Computed values

- Ca6SiGeN2 in Fm-3m: DFT-LDA bulk modulus B0 67 GPa
- AlGaInPSb2 in No. 20: GGA-PBEsol bulk modulus B0 57 GPa
- Y2AlGaO6 in R-3: GGA-PBE (remark: doubtful: the cell is unstable against strain in DFT) bulk modulus B0 172 GPa
- YLuNb2O8 in P1: MACE-MPA-0 (machine-learned potential) bulk modulus B0 156 GPa
- AgBaGeLiSe4 in No. 82: MACE-MPA-0 (machine-learned potential) bulk modulus B0 33 GPa
- Al2Ga2SbAs3 in Cmm2: GGA-PBEsol bulk modulus B0 65 GPa
- AuCu2Sc3Si3 in No. 38: PET-OMAD-S (machine-learned potential) bulk modulus B0 116 GPa
- Mo3S5SeTe2W in No. 6: SevenNet-l3i5+D3(BJ) (machine-learned potential) bulk modulus B0 58 GPa
- CoNiPd2 in No. 47: EAM (force field) bulk modulus B0 174 GPa
- In5P3As2 in R3m: GGA-PBEsol bulk modulus B0 61 GPa
- InN4Sc3 in No. 221: GGA-PBEsol bulk modulus B0 204 GPa
- AlInSb2 in No. 115: PET-OMat-S (machine-learned potential) bulk modulus B0 43 GPa
- Cd4Se3S in P-43m: GGA-PBE bulk modulus B0 49 GPa
- CdS4Zn3 in No. 215: Stillinger-Weber (force field) bulk modulus B0 85 GPa
- AlInN4Sc2 in No. 47: GGA-PBE bulk modulus B0 194 GPa
- half-Heusler FeSbV: r²SCAN bulk modulus B0 175 GPa
- Au3CuSn4 in No. 164: MACE-MPA-0 (machine-learned potential) bulk modulus B0 71 GPa
- BaHfO6SrTi in No. 25: r²SCAN bulk modulus B0 155 GPa
- AsGe2P in No. 8: MACE-MPA-0+D3(BJ) (machine-learned potential) bulk modulus B0 51 GPa
- In3Sn in No. 139: MACE-MPA-0 (machine-learned potential) bulk modulus B0 33 GPa
- Ga2PSb in No. 5: PET-OMAD-S (machine-learned potential) bulk modulus B0 61 GPa
- SSeSr2 in No. 123: PET-OMAD-S+D3(BJ) (machine-learned potential) bulk modulus B0 51 GPa
- AlGa2InN8Sc4 in No. 10: GGA-PBEsol bulk modulus B0 188 GPa
- zinc-blende aluminum antimonide: r²SCAN bulk modulus B0 56 GPa [measured: bulk modulus 58.2 GPa]
- cubic niobium carbide: r²SCAN bulk modulus B0 313 GPa [measured: bulk modulus 311 GPa (NaCl type)]
- TaW2Si6 in C2/m: PET-OMat-S (machine-learned potential) bulk modulus B0 202 GPa
- Ga2Al3As5 in Cm: PET-OMat-S (machine-learned potential) bulk modulus B0 64 GPa
- CoReSi2 in No. 4: MACE-MPA-0 (machine-learned potential) bulk modulus B0 234 GPa
- Se4SnTi in No. 74: GGA-PBE bulk modulus B0 32 GPa
- HfO7SiY2 in No. 8: MACE-MPA-0 (machine-learned potential) bulk modulus B0 106 GPa
- GaIn3Sb4 in No. 215: PET-MAD-S 1.6 (machine-learned potential) bulk modulus B0 44 GPa
- Na2NbS6Ta in No. 146: PET-OMat-S (machine-learned potential) bulk modulus B0 35 GPa